Within LDA, SrAl4 (Fmmm) is found to have a volume of 21 Å³ per atom. WGeTa (I4mm) was studied in SevenNet-l3i5 (machine-learned potential), where its volume equals 16 Å³ per atom. Within LDA, fluorite-type ScH2 (Fm-3m) is found to have a volume of 9 Å³ per atom. Measurements on ScH2 (Fm-3m) find a volume of 9.12 Å³/atom (diffraction). A15 V3Au was studied in LDA, where its volume equals 14 Å³ per atom. In the lab, V3Au (Pm-3m) shows a volume of 15.57 Å³/atom (diffraction). Within MACE-MPA-0 (machine-learned potential), GaBAsSb (R3m) (+2.4% biaxial strain in the (0001) plane) is found to have a volume of 22 Å³ per atom. hexagonal TaZr2NbN4 (P-6m2) was studied in r²SCAN, where its volume equals 11 Å³ per atom. Within PET-MAD-S 1.6 (machine-learned potential), rhombohedral Al4P3As (R3m) is found to have a volume of 21 Å³ per atom. AlAs (-3% strain applied along the [111] axis) was studied in PET-OMat-S (machine-learned potential), where its volume equals 23 Å³ per atom. As measured, unstrained AlAs (F-43m) has a volume of 22.67 Å³/atom (diffraction).